Computed values

When a freestanding sheet of rhombohedral antimony selenide (1-layer slab) is calculated with HSE06+D3(BJ), the ionization potential is 5.76 eV. As measured, Sb2Se3 (orthorhombic, Pbnm setting, Pnma) has an ionisation energy of 5.13 eV ((100) face, XPS valence band edge and secondary electron cut-off).
We ran PBE+D3(BJ) on a neutral S vacancy in Janus SnSSe (P3m1) (27-atom cell, from the pure elements) and found that its formation enthalpy is 1.88 eV.
We ran RPBE on the (001) surface of alpha-PbO2-type germanium dioxide (Pbcn, #60) (9.6 Å slab) and found that its ionization potential is 7.39 eV.
We ran optB88-vdW on SrHfRu₄Si₄ (C2/m, #12) and found that its DOS near E_F (about ±0.2 eV) is 0.472 states/eV per atom.
We ran PBEsol on the (11-20) surface of NiPt (R-3m, #166) (8.0 Å slab) (remark: doubtful: it includes the strain energy of another functional's geometry) and found that its surface energy σ is 2.74 J m-2.
We ran rev-vdW-DF2 on MoW3Se2Te6 (Pmm2) and found that its average volume per atom is 24.3 A^3/atom.
We ran r2SCAN on Cu_{Zn} in NaZnAs (P4/nmm, #129) (1 in every 8 substituted) and found that its ΔE_sub is 0.53 eV.
We ran PBEsol on ordered InAs₀.₅P₀.₂₅Sb₀.₂₅ (I-4, #82) (remark: doubtful) and found that its isotropic shear modulus μ (Hill approximation) is 24.03 GPa, its VRH Young's modulus is 62.79 GPa, its Poisson's ratio (Hill) is 0.306, its empirically estimated Vickers hardness is 3.629 GPa, its polycrystalline P-wave velocity is 3.973 km/s and its shear sound speed (polycrystalline) is 2.099 km/s.
When the (010) surface of HfWO₄ (Cmmm, #65) (10.5 Å slab) is calculated with PBE, the mean distance to the closest neighbouring atom is 1.999 Å, the film thickness t from the outermost nuclear positions is 9.503 Å and the smallest interatomic separation is 1.903 Å.
We ran LDA on W3Au (Fm-3m) and found that its DOS near E_F (about ±0.4 eV) is 1.032 states/eV per atom.
When Ga4TeSe3 (P3m1) is calculated with MACE-MPA-0+D3(BJ) (machine-learned potential), the isotropic shear modulus μ (Hill approximation) is 19.43 GPa, the VRH Young's modulus is 48.99 GPa, the c11 is 77.25 GPa, the c12 is 22.80 GPa, the c13 is 16.12 GPa and the c33 is 50.67 GPa.
We ran revPBE on HfTiZr3N5 (Imm2) and found that its calculated energy gap is 0.00 eV.